DFT results

compound  space group  case  functional  remark  result  lab value
hexagonal Ga1 Pd1 Sc1  P63/mmc, hexagonal  -  DFT (r2SCAN)  -  lowest optical phonon frequency at Γ (imaginary shown as negative) 68.38 cm^-1  -
triclinic Cd1 Mg1 S1 Se2 Zn1  P1, triclinic  P1 order with 56% unlike pairs  PBE0-1/3  doubtful: it includes the strain energy of another functional's geometry  ΔE vs. C2 order 0.102 meV atom⁻¹  -
HfPtNi4  F-43m  -  MS1  -  electronic DOS in a window of about ±0.2 eV centered on the Fermi energy 0.828 states/eV per atom  -
Y8Fe  P-62m  -  DFT (r2SCAN)  -  net magnetization 0.2 μB per atom  -
monoclinic Ag5 K7 O16 Sb4  P2, monoclinic  -  DFT-PBEsol  -  formation energy -1.2 eV atom⁻¹  -
rhombohedral Bi2Se3  -  +1% uniaxial strain along [11-20]  mTASK  -  theoretical minimum direct band gap 1.348 eV  unstrained Bi2Se3 (tetradymite, R-3m): band gap 0.27 eV (298 K)
orthorhombic Al2 In1 N3  Amm2, orthorhombic  -  DFT (r2SCAN)  -  me* 0.23 m_0  -
trigonal Co1 Cu1 Ni1  P3m1, trigonal  -  vdW-DF-cx  doubtful: it includes the strain energy of another functional's geometry  energy per atom referenced to the P4/nmm structure 48.41 meV atom⁻¹  -
tetragonal Fe1 Ge2  I4/mcm, tetragonal  -  BEEF-vdW  -  net magnetization 0.4 μB per atom  -
orthorhombic Co5 Ni3  Cmmm, orthorhombic  -  DFT-PBEsol  -  electronic DOS in a window of about ±0.2 eV centered on the Fermi energy 1.095 states/eV per atom; spin polarization near the Fermi level -71.80 %; highest spin moment of any atom 1.635 μB  -
rhombohedral Pb4 Se2 Sn3 Te5  R3m, rhombohedral  -2.25% biaxial strain in the (0001) plane, other dimensions held  N12  doubtful: the gap is so narrow that the bands may be crossed or inverted  theoretical bandgap 0.1 eV  -
orthorhombic Co1 Si1 Ta1  Pnma, orthorhombic  -  DFT (LDA)  -  electronic DOS in a window of about ±0.4 eV centered on the Fermi energy 0.470 states/eV per atom  -
tetragonal Pt8 Zr1  I4/mmm, tetragonal  -  DFT (r2SCAN)  -  unit-cell parameter a 8.449 Å; unit cell dimension c 3.973 Å; volumetric mass density 19.34 g/cm3; average nearest-neighbour interatomic distance 2.797 Å  a = 8.411, c = 3.96 Å (polycrystal, X-ray diffraction at room temperature)
monoclinic Al2 Mn7 O6  C2/m, monoclinic  -  DFT (r2SCAN)  -  volumetric mass density 4.835 g/cm3; average nearest-neighbour interatomic distance 2.062 Å; unit-cell parameter a 17.69 Å; lattice constant b 2.915 Å; unit cell dimension c 7.430 Å; angle β between the conventional lattice vectors a and c 106.6 °  -
tetragonal O2 Ta1  I41/a, tetragonal  -  PET-OMat-S (machine-learned potential)  -  volume 12 Å³/atom  volume 11.31 Å³/atom (diffraction)
Cu4InSn2Sb  Pmm2  -  hybrid DFT (HSE06)  -  formation energy 0.0 eV atom⁻¹  -
trigonal Al4 As1 P2 Sb1  P3m1, trigonal  -  GFN1-xTB (tight binding)  without LO-TO splitting  maximum zone-center phonon frequency (no LO-TO splitting) 416 cm^-1  -
rhombohedral C1 Cd1 Cr2  R3m, rhombohedral  -  DFT (LDA)  -  net magnetization 0.2 μB per atom  -
orthorhombic Al5 Cr6 Mn1  Cmmm, orthorhombic  -  MACE-MPA-0 (machine-learned potential)  -  lowest optical phonon frequency at Γ (imaginary shown as negative) 45.18 cm^-1  -
monoclinic Al3 In2 N7 Sc2  Cm, monoclinic  -  DFT-PBEsol  -  theoretical minimum direct band gap 2.167 eV  -
rhombohedral Al2 Hf1 Mn1 O6  R3, rhombohedral  -  DFT (r2SCAN)  not the ground state; doubtful  harmonic average of the effective mass of holes over crystal directions 3.301 m_0  -
orthorhombic Hg6 Mg2 Sr1  Immm, orthorhombic  -  DFT (r2SCAN)  -  volume 25 Å³/atom  -
tetragonal Au1 In1 S2  P42/m, tetragonal  -  DFT-PBEsol  doubtful: it relaxed to a cell whose proportions differ from the given one's by over 8%  K0 9 GPa  -
hexagonal La3 Mg3 Pd1 Pt2  P-62m, hexagonal  -1% biaxial strain in the (0001) plane  PET-OMat-S (machine-learned potential)  -  strain energy 0.898 meV atom⁻¹; mean in-plane stress (negative in compression) -0.616 GPa  -